Calculated properties

sodalite-type Ca₄Al₆O₁₃ by a hybrid's calculation of manganese's light (HSE06 ΔSCF on r²SCAN+U's structure, scaled to measurement) → luminescence energy of divalent manganese 2.462 eV
Sn₇GeO₁₆ (Immm), spin polarisation off by r²SCANh → ρ_calc 6.91 g cm⁻³
CaTeO3 (Pca21) by G0W0@r²SCAN (with r²SCAN's spin-orbit coupling added) → calculated G0W0+SOC direct band gap 5.78 eV, calculated ΔEg (direct minus fundamental, SOC-corrected G0W0) 0.00 eV
double perovskite Ba₂CaWO₆ (Fm3̄m) by r2SCAN meta-GGA → bulk modulus 125 GPa
Sr₅Sb₂O₂ (Ima2), Ge at the Sb position by r²SCAN+rVV10, against HSE06's band edges → acceptor ionization energy 0.83 eV, ionization energy of the deepest defect level, measured from the nearer band edge 0.83 eV
magnesium cadmium telluride MgCd₃Te₄ (Amm2) by HSEsol → magnetization M 0.00 μB/atom
titanium vanadium oxide Ti₂VO₄ (P4₃22), neutral Ti vacancy by r²SCAN+U → change in net spin moment caused by a single vacancy 0.00 μ_B
Pt2Au3 (R-3m) by r2SCAN meta-GGA → ρ_calc 19.68 g cm⁻³, ΔE vs. competing phases 25 meV atom⁻¹, E_coh 4.30 eV atom⁻¹, DOS at EF 0.66 per eV per atom
magnesium zinc telluride Mg₃ZnTe₄ (P4̄3m), Cu interstitial defect by r²SCAN+rVV10 → binding energy of an extra copper atom to the host lattice -2.29 eV, ΔV on adding one Cu atom 4.9 Å^3, net cell magnetic moment change ΔM for one added Cu atom 1 μ_B
Cu24Ti3IrMo4Se32 (Cm) by r2SCAN meta-GGA (remark: the magnetic order is undecided) → magnetization M 0.02 μB/atom
yttrium iridium telluride Y₂IrTe (R3̄m) by r²SCAN+rVV10 → equilibrium crystal shape (ECS) elongation 1, Wulff shape flatness 1.053, weighted surface energy of the Wulff shape 0.86 J m-2, E_form (5 nm NP) -0.950 eV atom⁻¹
cesium zinc phosphide CsZnP (P6₃/mmc) by HSE06 hybrid DFT → calculated Eg 1.10 eV
cubic spinel ZnGa₂O₄, spin polarisation off by r²SCAN+U+rVV10 → calculated Eg 3.24 eV
thulium copper sulfide TmCuS₂ (Pnma) by HSE06 hybrid DFT (remark: 4f levels left out) → calculated Eg 2.66 eV
gallium chromium nitride Ga₃₅CrN₃₆ (Cm) by r2SCAN meta-GGA → ΔHf -0.64 eV atom⁻¹
calcium mercury nitride Ca₂HgN (P6₃/mmc), (101̄2) surface by r2SCAN meta-GGA → surface energy σ 0.63 J m-2
indium vanadium selenide In₇VSe₂₀ (P1), (110) surface by r²SCAN+rVV10 → surface energy σ 0.20 J m-2
cobalt ruthenium oxide CoRuO₄ (Cmmm), (100) surface by r2SCAN meta-GGA → surface energy σ 1.03 J m-2
magnesium mercury selenide MgHgSe₂ (Pmn2₁) by r²SCAN+rVV10 → ionisation energy of a hydrogen-like donor 11.6 meV, hydrogenic donor radius 49.5 Å, static permittivity εs in the screened Coulomb potential of a point charge 12.6
bismuth scandium sulfide BiScS₃ (P2₁/m) by r²SCAN+rVV10 → bulk modulus 38 GPa
rock-salt SrTe by r²SCAN+rVV10 → ΔHf -2.04 eV atom⁻¹
Ni₈Ge₁₆B (P1), spin polarisation off by r2SCAN meta-GGA → volume 14.8 Å3/atom
Heusler Pd₂TiSn(211) surface by r2SCAN meta-GGA → E_vac − EF 4.31 eV
scandium tin carbide Sc₃SnC (Pm3̄m) by r2SCAN meta-GGA → ρ_calc 4.77 g cm⁻³, E_coh 5.49 eV atom⁻¹, DOS at EF 0.507 per eV per atom
lanthanum magnesium silicide La₆MgSi₂ (P6̄2m) by r2SCAN meta-GGA → volume 30.9 Å3/atom
calcium cobalt manganese oxide Ca₃CoMnO₆ (R3̄c), (123̄2) surface by r2SCAN meta-GGA (remark: may be polar) → surface energy σ 1.37 J m-2
SmIrIn intermetallic (P6̄2m), neutral In vacancy by r2SCAN meta-GGA (remark: 4f moments left out) → change in net spin moment caused by a single vacancy 0.00 μ_B
ZnMnO(AsO₄) (Pnma) by r²SCAN+U → magnetization M 0.50 μB/atom
LuCuAl (Imma) by r2SCAN meta-GGA → ΔHf -0.42 eV atom⁻¹
half-Heusler TiPtSn (F-43m) by r²SCAN+rVV10 → ΔHf -0.94 eV atom⁻¹
lithium scandium oxide LiSc₄O₅ (I4/m), (100) surface by r2SCAN meta-GGA → surface energy σ 1.49 J m-2
defect chalcopyrite HgGa₂Se₄(101) surface by r²SCAN+rVV10 → surface energy σ 0.52 J m-2